Calculations on Fe7Ni in Im-3m (-0.8% biaxial strain in the (111) plane) with CHGNet 0.3.0 (machine-learned potential) yield an energy relative to the unstrained cell of 0.957 meV/atom and a mean in-plane stress, positive in tension of -1.676 GPa.

Calculations on Sn2InTaO6 in No. 123 with mBJ yield a hole mass (harmonic mean over directions) of 0.666 m_e.

With GGA-PBEsol, we obtain for ordered Mg1.5Zn1.5WN4 in No. 6 a mean electron effective mass of 0.99 m_e.

Calculations on ordered GaTe0.25Se0.75 in No. 156 (+0.5% uniaxial strain along [0001]) with PBE+D3(BJ) yield a volume of 25.8 Å³/atom.

With SevenNet-l3i5+D3(BJ) (machine-learned potential), we obtain for TaSbO5 in I4mm (remark: without LO-TO splitting) a highest zone-center phonon frequency of 998 cm-1.

Calculations on FeS in No. 194 with WC yield a density of states within about 0.2 eV of the Fermi level of 1.054 states/eV per atom, a mean Fermi velocity of 2.498 10⁵ m/s and a spin polarisation near the Fermi level of -14.40 %.

Calculations on Ru2Ni3Si10 in No. 139 with PET-OMat-S (machine-learned potential) yield an elastic constant C44 of 52.69 GPa, a Poisson's ratio (Hill average) of 0.395, a longitudinal speed of sound in a polycrystal of 6.316 km/s, a transverse speed of sound in a polycrystal of 2.637 km/s and an elastic Debye temperature of 367.6 K.

Calculations on Sn2PF in Pmn21 with BLYP (remark: doubtful: it includes the strain energy of another functional's geometry) yield a formation energy of -0.78 eV/atom.

Calculations on TaReAl10 in No. 149 with PET-OMat-S (machine-learned potential) yield a volume of 15.6 Å³/atom.

Calculations on ordered LiAl0.5In0.5Te2 in No. 82 with mBJ yield a mean electron effective mass of 0.62 m_e.

With HSE, we obtain for Ga2BAs3 in No. 156 (at 1.5 GPa) a calculated band gap of 0.84 eV.

With GGA-PBEsol, we obtain for NaSnClBr2 in P4/mmm a volume of 35.9 Å³/atom.

Calculations on Ti3Mo3Al2C4 in No. 164 with GGA-PBEsol yield a density of states within about 0.4 eV of the Fermi level of 0.384 states/eV per atom.

With GGA-PBEsol, we obtain for CrFeHgZn in No. 99 (at 8 GPa) (remark: not the ground state) a net magnetic moment of 1.30 μB/atom.

With GGA-PBE, we obtain for Zr2TiMoSi8 in No. 3 (+2% uniaxial strain along [100]) a density of states within about 0.4 eV of the Fermi level of 0.342 states/eV per atom, an energy relative to the unstrained cell of 3.890 meV/atom and a uniaxial stress, positive in tension of 4.152 GPa.

Calculations on Bi2O3 in No. 227 (-0.5% biaxial strain in the (111) plane) with r2SCAN+D3(BJ) yield a volume of 17.4 Å³/atom. In experiments on unstrained Bi2O3 (P-421c), the volume is 16.91 Å³/atom (diffraction).